Computed values

Crystal & Space group & System & measured & Theory & Result \\
\hline
As₃Sc₄Se & Cmmm, No. 65 & - & - & r2SCAN meta-GGA & r2SCAN λ⟨ω²⟩ with spin-orbit correction where applied 115 meV²; α²F-weighted log-average phonon energy from r2SCAN, including any correction for SOC 23.7 meV \\
silver sulfide AgS & C2/m, No. 12 & - & - & optB86b-vdW & volumetric mass density 5.60 g cm⁻³; energy above the convex hull of competing phases 116 meV atom⁻¹; N(EF) 0.21 per eV per atom \\
CuIn₂PS₂ & I-4m2, No. 119 & - & - & r2SCAN+rVV10 & magnetic moment 0.00 μB/atom \\
ScCuSi & P-62m & - & - & isotropic Eliashberg theory in r2SCAN & isotropic Eliashberg Tc 0.0 K \\
stannite copper zinc germanium sulfide & - & - & - & an optimally tuned hybrid (PBE-based) & tuned short-range Hartree–Fock exchange fraction 25.4 %; quadratic spread of the Wannier function used to tune the functional 0.76 Å² \\
HgLi₂SiTe₄ & I-42m, No. 121 & temperature: 300, mass of: Hg, mass: 65.4 & - & Boltzmann equation in r2SCAN, with Hg's mass set to 65.4 & share of κ_lat due to interband phonon tunnelling at 300 K (r2SCAN, Boltzmann equation, mass substitution on one element) 3.84 %; four-phonon scattering fraction for heat-carrying modes at 300 K from the Boltzmann transport equation with r2SCAN and an altered atomic mass for one element 21.4 %; phonon mean free path at 50% cumulative lattice thermal conductivity at 300 K (BTE, r2SCAN, one element's mass changed) 37.8 nm; κL along a at 300 K (BTE, r2SCAN, one element's mass modified) 2.71 W m⁻¹ K⁻¹; phonon thermal conductivity along the b axis at T = 300 K from r²SCAN Boltzmann transport calculations with the mass of one atomic species modified 2.71 W m⁻¹ K⁻¹; phonon thermal conductivity in the c direction at 300 K from the BTE with r2SCAN force constants and one element assigned a different mass 1.77 W m⁻¹ K⁻¹ \\
HISSr & Pnma, No. 62 & (001) surface plane & - & r2SCAN+rVV10 & ionisation energy 6.25 eV \\
titanium copper silicide TiCuSi & Pnma, No. 62 & - & - & linear response in r2SCAN & electron-phonon mass enhancement parameter λ 0.27 \\
strontium zinc arsenide SrZn₂As₂ & P-3m1, No. 164 & - & - & PBEsol, with the gap widened to HSE06's & electronic dielectric constant with a scissor shift to the HSE06 band gap 11.9; ε_static (Eg widened to the HSE06 value) 21.0 \\
BaAg3Al2 & P6/mmm & - & - & r2SCAN+rVV10 & magnetic moment 0.00 μB/atom \\
ytterbium magnesium sulfide Yb₂MgS₄ & Fd-3m, No. 227 & - & volume 23.49 Å³/atom (diffraction) & r2SCAN meta-GGA & mean atomic volume 23.8 Å3/atom \\
zinc selenite (ZnSeO₃) & Pnma, No. 62 & temperature: 300 & - & Boltzmann equation in the hybrid HSE06 & direction-averaged lattice thermal conductivity κ_lat at 300 K from the HSE06 phonon BTE 1.38 W m⁻¹ K⁻¹; phonon thermal conductivity κph in the direction where it is lowest, from the Boltzmann equation with HSE06 at 300 K 1.19 W m⁻¹ K⁻¹; ratio of maximum to minimum directional lattice thermal conductivity at 300 K from the Boltzmann transport equation with HSE06 1.31; HSE06-BTE average phonon linewidth normalized by frequency at 300 K 7.04 %; coherence fraction κC/κL at 300 K (HSE06, BTE) 32.98 % \\